[SCAN0] CsNaLiTaS₄ (I-4), 4 GPa: calculated energy gap = 4.50 eV
[PBEsol+U] CsNdS₂ (P6₃/mmc), (0001)-plane biaxial strain: -1.5%: calculated energy gap = 1.74 eV
[DFT-LDA] MgPt2Al (I4/mmm), on the lattice of MgPt2In: calculated energy gap = 0.00 eV
[DFT-LDA] Sn5Si7 (Cm): calculated energy gap = 0.00 eV
[evGW0@r²SCAN] Rb₂NaInI₄ (P2/m): calculated energy gap = 4.69 eV
[DFT (PBEsol)] Mg₂Cd₄S₃Se₃ (P3m1), 4.5 GPa: calculated energy gap = 1.15 eV
[mTASK] Pb₆Se₅Te (C2/m): calculated energy gap = 1.49 eV
[r²SCANh] La₆IrO₁₂ (R-3): calculated energy gap = 2.03 eV
[HSE06 hybrid DFT] AgCNSe (Pnnm), on the lattice of AgCNS: calculated energy gap = 3.11 eV
[HSE06+D3(BJ)] MoReS₃Se (P3m1): calculated energy gap = 0.00 eV
[HSE06 hybrid DFT] Zn₅S₄Te (Imm2): calculated energy gap = 2.10 eV
[HSE06 hybrid DFT] RbBe₂F₅ (C2), [001], [010] shear strain component = +6.75%: calculated energy gap = 9.30 eV
[GW (G0W0 from HSE06)] NaCl-type cadmium sulphide, under biaxial strain of +2% in the (001) plane, other dimensions fixed: calculated energy gap = 1.27 eV; vs experiment: unstrained CdS (P63mc): band gap 2.42 eV
[mTASK] Na₃Li₃TePo₂ (Imm2): calculated energy gap = 4.72 eV
[rev-vdW-DF2] W₃Mo (Pm-3n): calculated energy gap = 0.00 eV
[HSE06 hybrid DFT] CrAg₃S₄ (P-43m): calculated energy gap = 0.00 eV